With DFT-HSE06, we obtain for BaCaAu2Ag2 in P-3m1 a calculated band gap of 0.00 eV.
With GW (G0W0@HSE06), we obtain for Pb2Se2SnTe in P3m1 a calculated band gap of 0.67 eV.
With LC-ωPBE, we obtain for MgSSeSr in R3m a calculated band gap of 8.11 eV.
Calculations on indium monoselenide in I4/mmm with rev-vdW-DF2 yield a calculated band gap of 0.00 eV. Measurements on InSe (ε and β) find a band gap of 1.25 eV (298 K, direct, approximate).
With DFT (LDA), we obtain for scandium(III) sulfide in C2/m a calculated band gap of 0.82 eV. Experiment gives Sc2S3 (Fddd) a band gap of 2.78 eV.
Calculations on cubic barium fluoride in Fm-3m (under biaxial strain of +0.8% in the (110) plane) with evGW@r²SCAN yield a calculated band gap of 10.93 eV. When unstrained BaF2 (Fm-3m) is measured, the band gap is 10.5 eV.
Calculations on MoP4Ta2W in Pmm2 with DFT-HSE06 yield a calculated band gap of 0.00 eV.
Calculations on wurtzite cadmium sulfide (-2% [0001] uniaxial strain) with B3PW91 yield a calculated band gap of 2.54 eV. Experimentally, unstrained CdS (P63mc) has a band gap of 2.58 eV (at 1.3 K).
Calculations on In2Na4PSb in Amm2 with DFT-HSE06 yield a calculated band gap of 0.00 eV.
Calculations on CuGe2Mg4Pt in P-6m2 with optB86b-vdW yield a calculated band gap of 0.00 eV.
With DFT-PBEsol, we obtain for GaInTi4 in C2/m a calculated band gap of 0.00 eV.
With DFT-HSE06, we obtain for B2Al4AsSb5 in P3m1 (+4.5% shear strain between [0001] and [1-100]) a calculated band gap of 0.39 eV.
With EV93, we obtain for Al3NO6PSc3 in Cm a calculated band gap of 2.34 eV.
With HISS, we obtain for HgGaAlTe2Se2 in C2 a calculated band gap of 2.12 eV.
Calculations on Ge2Si2TaTi in C2 (cell parameters taken from ZrTiGe2Si2) with DFT-HSE06 yield a calculated band gap of 0.00 eV.
With DFT-HSE06, we obtain for Al2GaIn2N5 in R3m (+2% [1-100] uniaxial strain) a calculated band gap of 1.87 eV.
With PBEsol+DMFT, we obtain for GaIrSrTi in F-43m a calculated band gap of 0.41 eV.
With HSE12, we obtain for Ga2GeN4Zn in Pmm2 (cell parameters taken from ZnGa2SnN4) a calculated band gap of 1.75 eV. When unstrained Ga2GeN4Zn (alloy, P63mc) is measured, the band gap is 3.02 eV.
Calculations on LaPtPdIn in R3m with LAK yield a calculated band gap of 0.00 eV.
Calculations on Pd3Si in C2/m with DFT-HSE06 yield a calculated band gap of 0.00 eV.
Calculations on Ba2GaNbO6 in Fm-3m with r²SCAN0+SOC yield a calculated band gap of 5.87 eV.
Calculations on Bi2O4Sr in R-3m with GW (G0W0@HSE06) yield a calculated band gap of 3.57 eV.
With HSE12s, we obtain for germanium monosulfide in P3m1 (+2% (0001) biaxial strain, out-of-plane dimension fixed) a calculated band gap of 1.10 eV. When unstrained GeS (phase not stated) is measured, the band gap is 1.65 eV (direct).
Calculations on NbSi2Ti2 in P4/mbm (+3% uniaxial deformation along [110], cell otherwise fixed) with DFT-PBEsol yield a calculated band gap of 0.00 eV.
With DFT-HSE06, we obtain for AgFPbSe in P4/nmm a calculated band gap of 2.01 eV.
Calculations on FKRb2Te in P4/mmm with DFT-HSE06 yield a calculated band gap of 3.08 eV.
Calculations on Co3Ni2Pd in P-6m2 (under biaxial strain of -1.5% in the (11-20) plane) with DFT-PBEsol yield a calculated band gap of 0.00 eV.
Calculations on CNi3Ta8 in P422 (cell parameters taken from Ta8Si3C) with r²SCAN+rVV10 yield a calculated band gap of 0.00 eV.
With DFT-HSE06, we obtain for BaScAgSe3 in Cmcm a calculated band gap of 1.72 eV.
With r²SCAN+SOC, we obtain for CaYPt2 in P4/mmm a calculated band gap of 0.00 eV.
With DFT-r2SCAN, we obtain for AlGaPdRu in F-43m a calculated band gap of 0.00 eV.
With DFT-HSE06, we obtain for CdCs2F6Na in Fm-3m (+3.6% (001) biaxial strain, out-of-plane dimension fixed) a calculated band gap of 0.00 eV.